First-principles data

Compound, Symmetry, System, Functional, Result, lab value
ordered W₀.₅Mo₀.₅Se₂, P3̄m1, -, PBE+D3(BJ), a-axis lattice constant 3.280 Å; c lattice constant 25.52 Å; volumetric mass density 8.320 g/cm³; mean nearest-neighbor separation 2.532 Å, -
Nb₃W₂Si₃, P6₃/mcm, -, MACE-MPA-0 (machine-learned potential), lowest optical phonon frequency at Γ (imaginary shown as negative) 70.55 1/cm, -
SnSi₂, C2/m, +2% [001] uniaxial strain, PBEsol, d_max from Sn to its first coordination shell 2.770 Å; ⟨ε_⊥⟩ -0.612 %, -
SrBiO2I, Cmcm, +0.5% biaxial strain in the (010) plane, PBEsol, average volume per atom 22.6 A^3/atom, unstrained SrBiO2I (Cmcm): volume = 22.80 Å³/atom (diffraction)
MoReS₄, Pm, -1% [100] uniaxial strain, LDA, calculated energy band gap 0.00 eV, -
Ag2CuAl, P3m1, at 2.5 GPa, r2SCAN, electronic density of states near the Fermi level (within about 0.2 eV) 0.196 states/eV per atom; Fermi velocity averaged over the Fermi surface 10.41 10⁵ m/s, -
Al3AsSb2, P3m1, -, PBEsol+D3(BJ), average volume per atom 26.2 A^3/atom, -
Ga₅AlN₆, P31m, "biaxial ε_∥ = +1.5%, (0001) plane", PBE, total energy per atom referenced to zero strain 6.446 meV/atom; average in-plane stress (tensile positive) 5.771 GPa, -
CuPt-ordered InP₀.₅As₀.₅, R3m, "biaxial ε_∥ = -1%, (0001) plane", PET-OMat-S (machine-learned potential), total energy per atom referenced to zero strain 1.993 meV/atom; average in-plane stress (tensile positive) -1.173 GPa, -
cubic LaAlO3, Pm-3m, +1.5% uniaxial strain along [110], HSE06, calculated energy band gap 4.64 eV, "unstrained LaAlO3 (R-3c): band gap = 5.6 eV (single crystal, optical measurement)"
rutile (TiO₂), -, +1% [100] uniaxial strain, revPBE, total energy per atom referenced to zero strain 0.452 meV/atom; stress along the uniaxial loading direction (positive for tension) 1.341 GPa, -
SbVSe4, -, sheet, PBE, net spin moment 0.17 μ_B/atom, -